Computed values

## orthorhombic InIrS (#31)
SOGGA results
remark: doubtful
mean clamped-ion dielectric constant: 23.84
long-wavelength index of refraction (isotropic average): 4.882

## monoclinic NiY (#11)
r2SCAN meta-GGA results
mean atomic volume: 20 Å3/atom
measured: NiY (Pnma): volume 20.34 Å³/atom (diffraction)

## Ag2InAlSe4 (I-4)
DFT (PBEsol) results
mean atomic volume: 26 Å3/atom

## tetragonal PoGa2S4 (#87), +3.6% (001) biaxial strain
r2SCAN meta-GGA results
computed minimum vertical band gap: 2.181 eV

## IrO2 (P42/mnm), +2% uniaxial strain along [110], other dimensions held
DFT (PBEsol) results
density of electronic states g(E) within roughly 0.2 eV on either side of the Fermi level: 0.491 states/eV per atom
Drude plasma energy ħω_p averaged over directions: 3.806 eV
(ρλ)_avg over directions: 12.33 10⁻¹⁶ Ω m²
strain energy: 6.692 meV/atom
uniaxial stress σ (positive in tension): 9.863 GPa

## TiRu3 (Pm-3m)
GAM results
density of electronic states g(E) within roughly 0.2 eV on either side of the Fermi level: 1.307 states/eV per atom
mean magnitude of the group velocity on the Fermi surface: 3.903 10⁵ m/s

## cubic CuRu2W (#225)
PET-OMAD-S (machine-learned potential) results
formation enthalpy: 0.1 eV atom⁻¹

## cubic Pd2KH (#227)
optB88-vdW results
formation enthalpy: -0.3 eV atom⁻¹

## orthorhombic dipotassium disulfide (#71)
SCAN+rVV10 results
mean atomic volume: 32 Å3/atom

## tetragonal RhIr2V (#123), -1% (110) biaxial strain
PET-OMAD-S (machine-learned potential) results
strain energy: 5.559 meV/atom
mean in-plane stress (negative in compression): -6.715 GPa

## cubic ScLiC (#216)
DFT (PBEsol) results
harmonic mean of the directional hole effective masses: 0.911 m_e
GH: 67.32 GPa
E_VRH: 168.3 GPa
elastic tensor component C11: 261.2 GPa
elastic tensor component C12: 37.51 GPa

## tetragonal Pt2ZrMgSr (#119)
BEEF-vdW results
mean atomic volume: 23 Å3/atom